At the HSE06@PBE level, the (110) surface of LiInO2 [I41/amd] (6.1 Å film) shows an ionization potential of 6.67 eV.
At the PBEsol level, Al₃AsPSb [C222₁] (remark: doubtful) shows a static permittivity of 12.1.
According to LDA, a sheet of H2NiO2 [P-3m1] (2 layers) has a mean electron mass of 1.68 electron masses.
At the PBE+U level, a (010)-oriented slab of CaSb₂ (about 9 Å thick, with Eu for the outermost Ca) shows a density of states within about 0.2 eV of the Fermi level of 0.521 states/eV per atom, a spin polarisation near the Fermi level of 2.40 % and a largest spin moment on one atom of 6.736 μB.
According to PBE, the (010) surface plane of Pt₂SeTe₃ [Cm] (8.0 Å film) has a work function of 4.86 eV.
According to r²SCAN, C substituting for B in AlB2-type NbB2 [P6/mmm] (under +1.2% of biaxial strain in the (0001) plane, 25% C) has a density of states within about 0.4 eV of the Fermi level of 0.381 states/eV per atom.
According to PBEsol, a (0001)-oriented slab of CaMg₂Sb₂ (about 8 Å thick, with Zn for the outermost Mg) has a computed band gap of 0.24 eV.
At the PBE level, TiSiO₄ [P2₁] shows a computed smallest direct gap of 4.130 eV.
According to PBE, the (10-10) surface plane of Hf₂TiCN₂ [P-3m1] (5.5 Å film) has a work function of 3.67 eV.
According to PET-OMat-S+D3(BJ) (machine-learned potential), a neutral tin-on-sulfur antisite defect (SnS) in Sn₂SSe₃ [Pm] (24-atom cell, from the pure elements) has a defect formation energy of 1.21 eV.
According to WC, neutral hydrogen in an interstitial position (Hᵢ) in α-cristobalite SiO₂ (24-atom cell) has a computed widest gap near the Fermi level of 3.829 eV and a computed gap between filled and empty levels of 3.829 eV. Experiment gives SiO2 (P3221) an optical gap of 8.5 eV (the onset of absorption, not the exciton's peak, at 80 K, by optical absorption, on a single crystal).
According to PBE, the (110) surface plane of 3C-AlN (20.1 Å film) has an ionization potential of 5.60 eV. In experiments on AlN (P63mc), the ionisation energy is 9.5 eV (air-exposed epitaxial film, unchanged after sputter and anneal, synchrotron ARUPS).
According to PBE, cubic CaTiO₃ [Pm-3m] has a volume of 11.7 Å³ per atom. As measured, CaTiO3 (Pnma) has a volume of 11.18 Å³/atom (diffraction).
At the rVV10 level, SnMgTiTe₄ [R3m] shows a lattice constant a of 4.177 Å, a lattice constant c of 42.39 Å, a density of 5.454 g/cm³, a mean distance to the nearest neighbour of 2.876 Å and a mean spacing of the layers of 14.13 Å.
At the LDA level, Cd₂SeTe [P3m1] shows a computed band gap of 0.19 eV.
According to PBEsol, the neutral germanium vacancy (VGe) in α-PbO2-type GeO₂ [Pbcn] (24-atom cell, O-rich) (remark: doubtful) has a defect formation energy of 6.01 eV.